Simulation summary

LAK gives InAlPSb in P3m1 an average DOS within approximately ±0.4 eV of the Fermi level of 0.052 states/eV per atom.
HSE06 gives ordered CdS0.5Se0.5 in P3m1 a theoretical widest gap in the density of states around EF of 1.846 eV and a theoretical highest occupied to lowest unoccupied eigenvalue gap of 1.846 eV.
PBE gives BaSrTi2O6 in P4mm a length of lattice vector a of 3.957 angstrom and a lattice parameter c of 8.177 angstrom.
PBEsol gives Sc2TaNbO8 in Immm a volume per atom of 11.8 A^3/atom.
PBEsol predicts that the CoNiAs2 (001) surface in Pnnm (9.1 Å film) (remark: doubtful: it includes the strain energy of another functional's geometry) has a surface energy per unit area of 1.30 J m⁻².
PBEsol predicts that the ZrV2CN2 (11-20) surface in P3m1 (9.1 Å film) has a work function of 3.46 eV.
HSE06@PBE gives a (001) film of ZrO2 (about 8 Å thick, with Hf for the outermost Zr) a theoretical smallest valence-to-conduction band gap at the same k-point of 5.109 eV.
r²SCAN predicts that the (010) surface of GeSi3 in Pmc21 (6.7 Å film, hydrogen-capped) has a surface formation energy with respect to the bulk and H2 molecules of 0.216 J m⁻².
SevenNet-l3i5 (machine-learned potential) gives O_C in cubic TaC (1 in 16) an energy of substitution of -1.09 eV.
BLYP predicts that V substituting for Zr (8-fold site) in Zr3GeO8 in I-42m (1 in 6) (remark: doubtful) has a M_tot per cell of 1 μB.
As measured, GeSe (Pnma) has a smallest direct gap of 1.52 eV (nanostructure, 4 layers, diffuse reflectance). HSE06@PBE predicts that a sheet of α-GeSe in Pnma (3 layers) has a theoretical smallest valence-to-conduction band gap at the same k-point of 1.440 eV.
r2SCAN+rVV10 gives the PtNiGe2 (100) surface in Pmn21 (3.6 Å film) a theoretical band gap of 0.00 eV.
PBEsol gives V_Nb⁰ in high-temperature tetragonal NbPO5 (28-atom cell, from the pure elements) (remark: doubtful: it includes the strain energy of another functional's geometry) a formation energy E_f of 18.50 eV.
PET-OMat-S (machine-learned potential) predicts that TiCrSb2 in P-3m1 has a volume per atom of 21.3 A^3/atom.
r²SCAN predicts that the orthorhombic CaCl2 (010) surface in Pnnm (13.0 Å film) has an average nearest-neighbor distance of 2.707 angstrom, a separation of the film's two opposite outermost atomic planes of 12.09 angstrom and a minimum atomic pair distance r_min of 2.657 angstrom.
HSE06@PBE predicts that the In2GaP3 (100) surface in Imm2 (6.1 Å film) has an electron affinity χ of 4.47 eV.
r²SCAN gives Sb substituting for Ge (next to 1 Ge and 3 Si) in Ge3Si in R3m (1 in 21) a length of lattice vector a of 3.988 angstrom, a lattice parameter c of 19.56 angstrom, an average distance from the dopant site to its 4 nearest neighbors of 2.616 angstrom and a lattice volume change on a per-atom basis of 1.870 %.
PBEsol predicts that Ti_Hf⁰ (site 2 of 2) in Hf2ZrTiO8 in P2 (36-atom cell) has a theoretical widest gap in the density of states around EF of 2.673 eV and a theoretical highest occupied to lowest unoccupied eigenvalue gap of 2.673 eV.
PBEsol predicts that the MnBi (11-20) surface in P63/mmc (8.3 Å film) has a work function of 4.03 eV.
r²SCAN predicts that the (010) surface of NbW3 in Cmmm (4.5 Å film) has an average nearest-neighbor distance of 2.595 angstrom, a separation of the film's two opposite outermost atomic planes of 2.419 angstrom and a minimum atomic pair distance r_min of 2.526 angstrom.
rSCAN gives SnGeSi4O12 in C2 (remark: doubtful: it includes the strain energy of another functional's geometry) a formation enthalpy of -2.58 eV per atom.
LDA gives SiGe7 in P-43m a highest Gamma-point phonon wavenumber of the calculated cell of 385.8 cm-1 and a mixing energy relative to Si and Ge in the Fd-3m structure of 5.685 meV per atom.
PET-OMat-S+D3(BJ) (machine-learned potential) gives ordered HfSe1.5S0.5 in Cm a formation enthalpy of -1.43 eV per atom.
PBEsol predicts that a (110) film of MgIn (about 9 Å thick ({100} on the underlying cubic axes), with Al for the outermost In) has a work function of 3.97 eV.